Simulation summary

formula & symmetry & system & theory & remark & ΔE$_f$ [eV atom⁻¹] & lab value \\
\hline
Si$_8$C$_7$Ge & P3m1 & - & r2SCAN meta-GGA & doubtful: it includes the strain energy of another functional's geometry & -0.16 & - \\
BaLaAuSi$_3$ & Amm2 & - & DFT-LDA & - & -0.66 & - \\
Y$_3$Sc$_2$AlN$_6$ & P3m1 & P3m1 order with 21% unlike pairs & DFT (PBE) & - & -1.59 & - \\
K$_2$PbCuBr$_6$ & Fm$\bar{3}$m & - & DFT (PBEsol) & - & -1.14 & - \\
Ti3Hf2C2N3 & Cm & - & DFT (PBE) & doubtful: it includes the strain energy of another functional's geometry & -1.42 & - \\
Ti$_3$Ta$_3$Al$_2$C$_4$ & P3m1 & - & PET-OMAD-S (machine-learned potential) & - & -0.77 & - \\
K$_2$SbNbO$_6$ & Pmm2 & - & DFT (PBEsol) & - & -2.09 & - \\
Ti3CrN4 & Pm-3m & - & SevenNet-l3i5 (machine-learned potential) & - & -1.43 & - \\
IrPt$_3$Ge$_4$ & Pm & - & MS2 & doubtful: it includes the strain energy of another functional's geometry & -0.50 & - \\
CsAgO & I4/mmm & - & RPBE & doubtful: it includes the strain energy of another functional's geometry & -0.70 & - \\
Lu2CuGa8 & P4/mmm & - & DFT (PBE) & - & -0.36 & - \\
Li2TaNbO6 & Fm-3m & - & LAK & - & -2.80 & - \\
rock-salt SnS & Fm-3m & - & RPBE & - & -0.37 & SnS (Pnma): formation enthalpy -24 kcal/mol (298 K) \\
AlAg & P4/nmm & - & RPBE & - & -0.05 & - \\
BaPtAl & P-6m2 & - & LAK & doubtful: it includes the strain energy of another functional's geometry & -0.80 & - \\
In2GaPAs2 & Imm2 & - & PW91 & doubtful: it includes the strain energy of another functional's geometry & -0.27 & - \\
RhO$_2$ & I4$_1$/amd & - & DFT (PBE) & - & -0.56 & RhO2 (P42/mnm): formation enthalpy -244.9 kJ/mol (powder, 298.15 K, solid-state EMF cell) \\
WSeTe & P3m1 & - & PBE+D3(BJ) & - & -0.30 & - \\
Na$_2$WSe$_4$ & P$\bar{6}$2m & - & DFT (PBE) & - & -0.54 & - \\
LuFeBC & P4mm & - & MACE-MPA-0 (machine-learned potential) & - & -0.25 & - \\
ScSn3Ge4 & Pm-3m & - & DFT-LDA & - & -0.01 & - \\
LuYHg$_6$ & R$\bar{3}$m & - & rVV10 & doubtful: it includes the strain energy of another functional's geometry & -0.21 & - \\
InSc$_5$N$_5$Sb & P3m1 & - & rVV10 & - & -1.28 & - \\
WNbC$_2$ & R$\bar{3}$m & - & DFT (PBE) & - & -0.22 & - \\
Cs$_2$Cu$_2$Cl$_3$Br$_3$ & Cm & - & DFT (PBEsol) & - & -1.11 & - \\
PtNi$_3$Ge$_4$ & Pm & - & DFT (PBE) & - & -0.35 & - \\
GeZr$_3$O$_8$ & I4/mmm & - & r2SCAN meta-GGA & - & -2.96 & - \\
NaLaZr$_2$O$_6$ & Fm$\bar{3}$m & - & DFT-LDA & - & -3.36 & - \\
W$_3$Ag & P2/m & - & DFT-LDA & doubtful: it includes the strain energy of another functional's geometry & 0.48 & - \\
SrPt$_2$BiP & I4mm & - & r2SCAN meta-GGA & - & -0.66 & - \\
Eu$_2$Pt$_9$Ga & Cmmm & - & PBE+U & - & -0.62 & - \\
Cd$_7$SnS$_4$Se$_4$ & Cmmm & - & DFT (PBEsol) & - & -0.50 & - \\